Computed values

- TiS2 (P21/c, #14): PBEsol volume per atom 17.2 A^3/atom [experiment: TiS2 (C2/m): volume 39.12 Å³/atom (diffraction)]
- ordered Cs0.75Rb0.25Br (Cmmm, #65), uniaxial strain ∥ [001]: +3%, transverse dimensions constant: r2SCAN strain energy 2.467 meV/atom, uniaxial stress σ (positive in tension) 0.543 GPa
- Zn3Cd3SeTe5 (P3m1, #156): LDA (remark: doubtful: the gap is so narrow that the bands may be crossed or inverted) calculated band-gap energy 0.13 eV
- Cd3Zn5S5Se3 (P3m1): r2SCAN0 calculated band-gap energy 3.13 eV
- Na2YAgIBr5 (P1): MACE-MPA-0 (machine-learned potential) bulk elastic modulus 11 GPa
- Zn5MgS4Se2 (P3m1, #156), -2% (0001) biaxial strain: r2SCAN static relative permittivity 8.2
- NdTeSe2O (P4/nmm): SevenNet-l3i5 (machine-learned potential) single-crystal elastic constant C44 14.06 GPa, ν (Hill average) 0.337, longitudinal wave speed c_L in a polycrystal 3.730 km/s, speed of sound (shear waves, polycrystal) 1.849 km/s, elastic Debye temperature θ_D 215.2 K
- Cu3CdY2 (P4mm, #99): PBEsol single-crystal elastic constant C33 107.7 GPa, single-crystal elastic constant C44 34.54 GPa, unscreened plasma energy averaged over polarisation directions 3.669 eV, free-carrier plasma energy in the ab plane 4.118 eV, c-axis unscreened plasma energy 2.544 eV, direction-averaged ρλ 23.88 10⁻¹⁶ Ω m²
- Ga3AlCaO7 (P1, #1): CHGNet 0.3.0 (machine-learned potential) volume per atom 13.7 A^3/atom
- GaPd2Zr (Fm-3m, #225): MS-B86bl formation energy from the elements -0.79 eV per atom
- TaIr2Ga (I4/mmm): MS1 volume per atom 14.8 A^3/atom
- half-Heusler CoVGe: LDA (VWN) electron band mass 0.37 m_0
- Cd2GeSe4 (I-4, #82): WC formation energy from the elements -0.43 eV per atom
- NbNa2RbO4 (I-42m, #121): PBEsol lowest optical phonon frequency at Γ (imaginary shown as negative) 95.89 cm^-1, ⟨ε_∞⟩ 2.894, static refractive index n(0) averaged over directions 1.701, birefringence Δn (n_e − n_o) 0.013
- AlPtSr2 (R3m, #160), under uniaxial strain of -1% in the [11-20] direction: MACE-MPA-0 (machine-learned potential) volume per atom 33.9 A^3/atom
- CuTi2Ge (P4/mmm, #123), -0.5% (001) biaxial strain: HSEsol volume per atom 14.3 A^3/atom